Computed values

ReO3-type titanous fluoride by DFT-r2SCAN → volume 15.0 Å³/atom [observed: TiF3 (R-3c): volume 14.53 Å³/atom (diffraction)]
rock-salt hafnium(IV) carbide, +3% equibiaxial strain in (111) by SG4 → volume 12.7 Å³/atom
LiAgAsCl6 (C2, no. 5) by r2SCAN+SOC → volume 26.0 Å³/atom
PbSnS2 (R-3m) by DFT-r2SCAN → volume 25.6 Å³/atom
Tl3Cd2Cl7 (I4/mmm) by vdW-DF2 → volume 31.7 Å³/atom
sodium yttrium sulfide (P-3m1, no. 164) by WC → volume 22.6 Å³/atom [observed: NaYS2 (R-3m): volume 22.49 Å³/atom (302 K, diffraction)]
HgZnSe2 (R3m) by DFT-PBEsol → volume 25.5 Å³/atom
Nb4ZrS9Te (P3m1, no. 156) by rVV10 → volume 21.3 Å³/atom
FeCd2Ag (P4/mmm), +3% biaxial strain in the (001) plane by DFT-r2SCAN → volume 17.7 Å³/atom
LiScPtSi (F-43m, no. 216), -1% equibiaxial strain in (001) by SevenNet-l3i5 (machine-learned potential) → volume 15.1 Å³/atom
FrK2I2Cl (Cm, no. 8) by TM → volume 42.8 Å³/atom
BaSr3Cl4I4 (I4mm, no. 107) by r2SCAN+SOC → volume 36.9 Å³/atom
Cd3HgSTe3 (P3m1, no. 156), [11-20] axis strained uniaxially by -1.5% by Stillinger-Weber (force field) → volume 31.2 Å³/atom
cubic antiperovskite Ca3GeO (Pm-3m, no. 221), P = 8 GPa by DFT-r2SCAN → volume 18.8 Å³/atom [observed: Ca3GeO (Pm-3m) at ambient pressure: volume 21.14 Å³/atom (diffraction)]
CuInGeTe3Se (P1, no. 1) by DFT-PBEsol → volume 28.4 Å³/atom
Sn2MgO2Cl2 (C2/m, no. 12) by r2SCAN+rVV10 → volume 19.6 Å³/atom
pyrochlore Lu2V2O7, [110] axis strained uniaxially by +2.4% by DFT-r2SCAN → volume 11.1 Å³/atom
zirconium(IV) oxide (C2/m, no. 12) by PET-OMAD-S (machine-learned potential) → volume 14.7 Å³/atom [observed: ZrO2 (P21/c): volume 11.74 Å³/atom (diffraction)]
TiSn3S3Se5 (P3m1, no. 156), [1-100] axis strained uniaxially by -0.8% by rVV10 → volume 24.7 Å³/atom
CdSb2 (P43212) by PET-OMAD-S+D3(BJ) (machine-learned potential) → volume 33.6 Å³/atom
TiPd2 (I4/mmm), -1% uniaxial strain along [001] by DFT-PBEsol → volume 14.9 Å³/atom
Ba2Sr3LaCa6 (I4mm, no. 107) by DFT-PBEsol → volume 45.3 Å³/atom
LaAuGa6 (P4/mmm), at 10 GPa by DFT-PBEsol → volume 17.6 Å³/atom
Cs2RbBr3 (P-3m1, no. 164) by MACE-MPA-0 (machine-learned potential) → volume 47.2 Å³/atom
TiSnPtSe6 (Cm, no. 8) by rVV10 → volume 23.9 Å³/atom
TiSiC2 (P-4m2, no. 115) by DFT-PBEsol → volume 11.6 Å³/atom
digallium trisulfide (Pbcn, no. 60) by DFT-PBEsol → volume 17.4 Å³/atom [observed: Ga2S3 (Cc): volume 21.34 Å³/atom (294 K, diffraction)]
SnPb3C2Ge2 (Pmm2) by DFT-HSE06 → volume 23.9 Å³/atom
GaAlNP (Pmc21), at 3 GPa by PET-MAD-S 1.6 (machine-learned potential) → volume 14.7 Å³/atom
LaAl (Pm-3m, no. 221) by DFT-PBEsol → volume 26.4 Å³/atom
FrBiBr6 (R-3, no. 148) by DFT-PBEsol → volume 35.3 Å³/atom
Sn2CSi5 (Cmm2) by PET-OMAD-S (machine-learned potential) → volume 20.2 Å³/atom